Within DFT (PBEsol), O6Pb2ScTa in #38 (+3.6% biaxial strain in the (010) plane) (remark: without LO-TO splitting) is found to have a highest phonon wavenumber at q = 0 (without LO–TO splitting) of 674 cm⁻¹. When unstrained O6Pb2ScTa (Fm-3m) is measured, the highest zone-centre phonon is 830 cm⁻¹ (Raman scattering).